PBEsol+U gives LiMnO₂ (Fddd, no. 70) a maximum local spin moment of 3.256 μ_B. Experiment gives LiMnO2 (Pmmn) an ordered moment of 3.69 μB (for Mn, at 11 K, by neutron diffraction, on a powder).
optB88-vdW gives a neutral Ta-on-Hf antisite (TaHf) in C₄HfTa₃ (Cmmm, no. 65) (32-atom cell, from the pure elements) (remark: doubtful: it includes the strain energy of another functional's geometry) a formation enthalpy of 0.9 eV.
SG4 predicts that N₃NbZr₃ (Cmcm, no. 63) (remark: doubtful: it includes the strain energy of another functional's geometry) has a formation energy of -1.6 eV atom⁻¹.
r2SCAN-L gives the (100) surface of Ga5P2Sb3 (Imm2) (4.1 Å film) an ionization potential of 5.2 eV.
hybrid DFT (HSE06) gives zinc blende AsGa (F4̄3m, no. 216) a computed largest gap near EF of 1.369 eV and a computed energy gap between occupied and unoccupied states of 1.369 eV. In experiments on AsGa (F-43m), the band gap is 1.4 eV (300 K).
DFT (r2SCAN) gives a neutral Sr vacancy (VSr) (next to 4 Ga and 12 Zn) in Ga₃Sr₃Zn₈ (P1̄, no. 2) (28-atom cell) a mean density of states in a window of roughly ±0.4 eV centred on EF of 0.346 states/eV per atom.
r2SCAN+SOC gives a neutral Ag-on-Y antisite (AgY) in AgPtY₂ (P4/mmm, no. 123) (32-atom cell) a mean density of states in a window of roughly ±0.4 eV centred on EF of 0.600 states/eV per atom.
HSEsol predicts that Ag₂GeSr₂ (010) (C2/c, no. 15) (8.9 Å film) has a mean density of states in a window of roughly ±0.2 eV centred on EF of 0.359 states/eV per atom.